Experimentally, BiOCl (P4/nmm) has a smallest direct gap of 3.5 eV (298 K, optical absorption).
Q: What does TASK give for bismoclite (bismuth oxychloride)?
A: The calculated lowest direct band-gap energy E_dir is 4.391 eV.

Q: What does rSCAN give for BaSrZrTiO6 (space group Pmm2) (+4.5% biaxial strain in the (001) plane, other dimensions held) (remark: doubtful)?
A: The hole eff. mass (directional harmonic avg.) is 1.637 m0.

Q: What does DFT (r2SCAN) give for CuMnTaO4 (space group P4322)?
A: The maximum spin magnetic moment on a single atom is 4.500 μ_B.

Task: estimate the DFT-PBEsol result for InAuSb2 (space group P3m1).
Answer: lowest Γ-point phonon frequency excluding acoustic modes (imaginary reported as negative) 24.91 cm-1

Q: What does vdW-DF-cx give for TaMoN2 (space group P-6m2)?
A: The D(E) averaged from about 0.2 eV below to about 0.2 eV above E_F is 0.452 states/eV per atom and the mean Fermi speed is 4.807 10⁵ m/s.

When RbSnI3 (Pnma) is measured, the volume is 41.84 Å³/atom (diffraction).
Q: What does RPBE give for cubic perovskite rubidium tin iodide?
A: The mean atomic volume is 53 Å³ per atom.

Q: What does DFT-PBEsol give for a 2D slab of potassium fluoride (KF)?
A: The average nearest-neighbor distance is 2.599 angstrom, the thickness excluding van der Waals radii is 2.676 angstrom, the lattice parameter a is 3.675 angstrom and the average K-site bond length (5 nearest neighbors) is 2.605 angstrom.

Q: What does DFT (r2SCAN) give for simple cubic bismuth (remark: doubtful)?
A: The mean Fermi speed is 17.94 10⁵ m/s.

Task: estimate the DFT-PBEsol result for Na4CuPdF8 (space group P-1) (+1.6% biaxial strain in the (100) plane, other dimensions held).
Answer: maximum spin magnetic moment on a single atom 0.695 μ_B, strain energy per atom 1.982 meV/atom and mean in-plane normal stress in the tension-positive convention 1.501 GPa

Q: What does DFT-PBE give for ZrWC (space group P3m1) (remark: doubtful)?
A: The direction-averaged Drude plasma frequency is 1.501 eV.

Q: What does DFT-PBEsol give for FePt6Si (space group P4/mmm)?
A: The mean atomic volume is 14 Å³ per atom.

Q: What does vdW-DF-cx give for Cs3NbO8 (space group I-42m)?
A: The mean atomic volume is 18 Å³ per atom.